Ta2NbCN2 in Amm2
functional: DFT-r2SCAN
phonon-limited resistivity at 300 K: 24.5 μΩ cm

Al in Fm-3m, at 20 GPa
functional: DFT-r2SCAN
phonon-limited resistivity at 300 K: 1.0 μΩ cm
observed: Al (fcc, Fm-3m) at ambient pressure: resistivity = 2.7 μΩ cm (bulk)

fcc Pd, ε_biax = +1.5% in the (001) plane
functional: DFT-r2SCAN
phonon-limited resistivity at 300 K: 9.9 μΩ cm
observed: unstrained Pd (fcc, Fm-3m): resistivity = 10.8 μΩ cm (273 K)

Cu₂Al₃ in #164
functional: DFT-PBEsol
phonon-limited resistivity at 300 K: 7.4 μΩ cm

AgCuAl in #216
functional: DFT-PBEsol
phonon-limited resistivity at 300 K: 6.0 μΩ cm

AlRhCu₆ in #187
functional: DFT-PBEsol
phonon-limited resistivity at 300 K: 8.5 μΩ cm

Ba in Im-3m, -2.4% uniaxial strain along [111]
functional: DFT-PBEsol
phonon-limited resistivity at 300 K: 30.5 μΩ cm
observed: unstrained Ba (Im-3m): resistivity = 34 μΩ cm (298 K)

rock salt ZrN, at p = 5 GPa
functional: DFT-PBEsol
phonon-limited resistivity at 300 K: 10.4 μΩ cm
observed: ZrN (cubic, Fm-3m) at ambient pressure: resistivity = 20 μΩ cm (293 K)

fcc Ir in #225, +3.6% [001] uniaxial strain
functional: DFT-r2SCAN
phonon-limited resistivity at 300 K: 5.5 μΩ cm
observed: unstrained Ir (Fm-3m): resistivity = 4.71 μΩ cm (wrought metal)

La₃YN in #221
functional: DFT-PBEsol
phonon-limited resistivity at 300 K: 45.9 μΩ cm

alpha-Hf, ε_biax = +1% in the (0001) plane
functional: DFT-PBEsol
phonon-limited resistivity at 300 K: 30.1 μΩ cm
observed: unstrained Hf (hcp, P63/mmc): resistivity = 35.1 μΩ cm (293 K)

Y₂C in #166
functional: DFT-PBEsol
phonon-limited resistivity at 300 K: 49.6 μΩ cm
observed: resistivity = 446 μΩ cm (293 K)

RuPtAgGa in #216, at the lattice parameters of RuPtAgAl
functional: DFT-PBEsol
phonon-limited resistivity at 300 K: 21.4 μΩ cm

AlB2-type VB₂, +1.5% [112̄0] uniaxial strain, lateral dimensions fixed
functional: DFT-PBEsol
phonon-limited resistivity at 300 K: 8.0 μΩ cm
observed: unstrained VB2 (P6/mmm): resistivity = 41 μΩ cm (295 K)

β-Sn in I41/amd, at 6 GPa
functional: DFT-PBEsol
phonon-limited resistivity at 300 K: 6.5 μΩ cm
observed: Sn (β (white tin), I41/amd) at ambient pressure: resistivity = 11 μΩ cm (273 K)

HfRuNiSi₂ in #119
functional: DFT-PBEsol
phonon-limited resistivity at 300 K: 20.0 μΩ cm

fluorite-type LuH₂, ε_biax = +0.75% in the (001) plane
functional: DFT-PBEsol
phonon-limited resistivity at 300 K: 12.0 μΩ cm
observed: unstrained LuH2 (cubic fluorite, Fm-3m): resistivity = 9.3 μΩ cm (295 K, four-probe resistivity)

InTe in #225, ε_biax = -2% in the (111) plane
functional: DFT-r2SCAN
phonon-limited resistivity at 300 K: 22.6 μΩ cm

B2 ScRu in #221, +1% equibiaxial strain in (001), other strain components zero
functional: DFT-PBEsol
remark: doubtful: the k-mesh, or the interpolation on it, may be too coarse
phonon-limited resistivity at 300 K: 8.6 μΩ cm

NiSi₂ in #225, at p = 5 GPa
functional: DFT-PBEsol
phonon-limited resistivity at 300 K: 11.1 μΩ cm
observed: NiSi2 (Fm-3m) at ambient pressure: resistivity = 50 μΩ cm (295 K)

Ti₂AlC MAX phase in #194, ε_biax = -1.5% in the (0001) plane
functional: DFT-PBEsol
phonon-limited resistivity at 300 K: 11.1 μΩ cm
observed: unstrained Ti2AlC (P63/mmc): resistivity = 39 μΩ cm (300 K)

AlB2-type TiB₂ in #191
functional: DFT-r2SCAN
phonon-limited resistivity at 300 K: 6.9 μΩ cm
observed: resistivity = 6.6 μΩ cm (single crystal, 298 K, four-point ac impedance)

δ-WC, at p = 5 GPa
functional: DFT-PBEsol
phonon-limited resistivity at 300 K: 10.5 μΩ cm
observed: WC (P-6m2) at ambient pressure: resistivity = 19 μΩ cm

SrAl4 in I4/mmm
functional: DFT-PBEsol
phonon-limited resistivity at 300 K: 21.1 μΩ cm

Cu3Au-type Pt₃In
functional: DFT-PBEsol
phonon-limited resistivity at 300 K: 20.0 μΩ cm

anti-CdI2-type Ta₂C
functional: DFT-r2SCAN
phonon-limited resistivity at 300 K: 14.0 μΩ cm
observed: resistivity = 49 μΩ cm (293 K)

ZrLi in #221
functional: DFT-r2SCAN
phonon-limited resistivity at 300 K: 40.9 μΩ cm

AlB2-type MgB2 in P6/mmm
functional: DFT-r2SCAN
phonon-limited resistivity at 300 K: 6.5 μΩ cm
observed: resistivity = 16 μΩ cm (single crystal, 270 K, approximate)

B1 LaTe, -4.5% equibiaxial strain in (111), other strain components zero
functional: DFT-PBEsol
phonon-limited resistivity at 300 K: 16.1 μΩ cm
observed: unstrained LaTe (NaCl type, Fm-3m): resistivity = 50 μΩ cm

TaP in #194
functional: DFT-PBEsol
phonon-limited resistivity at 300 K: 28.1 μΩ cm
observed: TaP (I41md): resistivity = 77.98 μΩ cm (single crystal, in the basal plane, 300 K, dc transport in a PPMS)

LuPd₃ in #221
functional: DFT-PBEsol
phonon-limited resistivity at 300 K: 10.2 μΩ cm

purple plague (AuAl₂)
functional: DFT-PBEsol
phonon-limited resistivity at 300 K: 5.8 μΩ cm
observed: resistivity = 8 μΩ cm